DFT results

| Crystal | Symmetry | Method | Remark | E_form [eV atom⁻¹] | lab value |
|---|---|---|---|---|---|
| BaPbSn2O6 | P4/mmm, no. 123 | vdW-DF-C09 | doubtful: it includes the strain energy of another functional's geometry | -1.96 | - |
| ordered Hf0.25Zr0.75SiSe | I4mm, no. 107 | DFT (PBEsol) | - | -1.15 | - |
| MnFeRh2 | P4/mmm, no. 123 | optB86b-vdW | doubtful: it includes the strain energy of another functional's geometry | -0.04 | - |
| SrAg2Ga | R-3m, no. 166 | DFT (PBEsol) | - | -0.27 | - |
| ordered NaGa0.5Al0.5O2 | C2/m, no. 12 | rSCAN | - | -2.47 | - |
| Sn2SSe | P4/mmm | revTPSS | - | -0.47 | - |
| PbCdSe2 | R3m, no. 160 | PET-OMat-S (machine-learned potential) | - | -0.50 | - |
| NbMoN2I2 | P-6m2 | DFT-LDA | doubtful: it includes the strain energy of another functional's geometry | -0.09 | - |
| YPt2CdP | P4/nmm, no. 129 | SevenNet-0 (machine-learned potential) | doubtful: it relaxed to a cell whose proportions differ from the given one's by over 8% | -0.68 | - |
| Nb2InC MAX phase | - | PET-OMAD-S (machine-learned potential) | - | -0.50 | - |
| Sr3CdNb2O9 | P-3m1, no. 164 | r²SCAN+rVV10 | - | -2.96 | - |
| fluorite-type RuO2 | - | LAK | doubtful: it includes the strain energy of another functional's geometry | -1.21 | RuO2 (P42/mnm): formation enthalpy -313.5 kJ/mol, or -1.083 eV/atom (298.15 K, solid-electrolyte emf with measured heat capacities) |